compound	space group	case	observed	functional	remark	result
dimagnesium germanide	Fm-3m	with the lattice vectors of Mg<sub>2</sub>Sn	unstrained Mg2Ge (Fm-3m): shear modulus 46.8 GPa (Voigt average from measured stiffnesses), C11 118 GPa (single crystal, 298 K, adiabatic), C12 23 GPa (single crystal, 298 K, adiabatic), C44 47 GPa (single crystal, 298 K, adiabatic)	DFT-LDA	-	polycrystalline shear modulus in the Voigt-Reuss-Hill approximation 32.09 GPa; Young's modulus (Voigt–Reuss–Hill average) 69.38 GPa; C<sub>11</sub> 78.23 GPa; C<sub>12</sub> 2.27 GPa; C<sub>44</sub> 28.68 GPa
TiNbNi<sub>4</sub>Al<sub>2</sub>	R-3m	-	-	PET-OMat-S (machine-learned potential)	-	polycrystalline shear modulus in the Voigt-Reuss-Hill approximation 53.19 GPa; Young's modulus (Voigt–Reuss–Hill average) 144.7 GPa; C<sub>11</sub> 261.9 GPa; C<sub>12</sub> 130.1 GPa; C<sub>13</sub> 123.8 GPa; C<sub>33</sub> 272.6 GPa
Sn<sub>3</sub>CGe<sub>2</sub>	P3m1	-	-	PET-OMat-S (machine-learned potential)	-	polycrystalline shear modulus in the Voigt-Reuss-Hill approximation 28.16 GPa; Young's modulus (Voigt–Reuss–Hill average) 71.78 GPa; C<sub>11</sub> 88.25 GPa; C<sub>12</sub> 35.37 GPa; C<sub>13</sub> 29.17 GPa; C<sub>33</sub> 115.3 GPa
WRu<sub>3</sub>	Pm-3m	with the lattice vectors of NbRu<sub>3</sub>	-	MACE-MPA-0 (machine-learned potential)	-	polycrystalline shear modulus in the Voigt-Reuss-Hill approximation 169.7 GPa; Young's modulus (Voigt–Reuss–Hill average) 422.1 GPa; C<sub>11</sub> 454.3 GPa; C<sub>12</sub> 184.6 GPa; C<sub>44</sub> 197.9 GPa; Poisson's ratio (Voigt–Reuss–Hill average) 0.244
RuAl<sub>2</sub>	I4/mmm	-	-	vdW-DF-C09	-	polycrystalline shear modulus in the Voigt-Reuss-Hill approximation 125.6 GPa; Young's modulus (Voigt–Reuss–Hill average) 303.8 GPa; C<sub>11</sub> 293.7 GPa; C<sub>12</sub> 114.7 GPa; C<sub>13</sub> 115.9 GPa; C<sub>33</sub> 288.4 GPa
Ni<sub>3</sub>Ag<sub>2</sub>CuSn<sub>2</sub>	Pmm2	-	-	MACE-MPA-0 (machine-learned potential)	doubtful: it relaxed to a cell whose proportions differ from the given one's by over 8%	polycrystalline shear modulus in the Voigt-Reuss-Hill approximation 26.11 GPa; Young's modulus (Voigt–Reuss–Hill average) 72.28 GPa; Poisson's ratio (Voigt–Reuss–Hill average) 0.384; longitudinal wave velocity of the polycrystalline aggregate 3.830 km/s; polycrystalline shear wave velocity 1.661 km/s; Debye temperature (elastic) 225.5 K
B2 AlRu	Pm-3m	-	shear modulus 106 GPa (polycrystal, experimental column of Table 8), Young's modulus 271 GPa (polycrystal, experimental column of Table 8), Poisson's ratio 0.28 (polycrystal, experimental column of Table 8)	PET-MAD-S 1.6 (machine-learned potential)	-	polycrystalline shear modulus in the Voigt-Reuss-Hill approximation 107.9 GPa; Young's modulus (Voigt–Reuss–Hill average) 274.4 GPa; C<sub>11</sub> 316.9 GPa; C<sub>12</sub> 141.8 GPa; C<sub>44</sub> 124.1 GPa; Poisson's ratio (Voigt–Reuss–Hill average) 0.272
HfZrGe<sub>2</sub>O<sub>8</sub>	I-4	-	-	SevenNet-l3i5 (machine-learned potential)	-	polycrystalline shear modulus in the Voigt-Reuss-Hill approximation 83.80 GPa; Young's modulus (Voigt–Reuss–Hill average) 222.1 GPa; C<sub>11</sub> 376.3 GPa; C<sub>12</sub> 169.1 GPa; C<sub>13</sub> 137.8 GPa; C<sub>33</sub> 290.1 GPa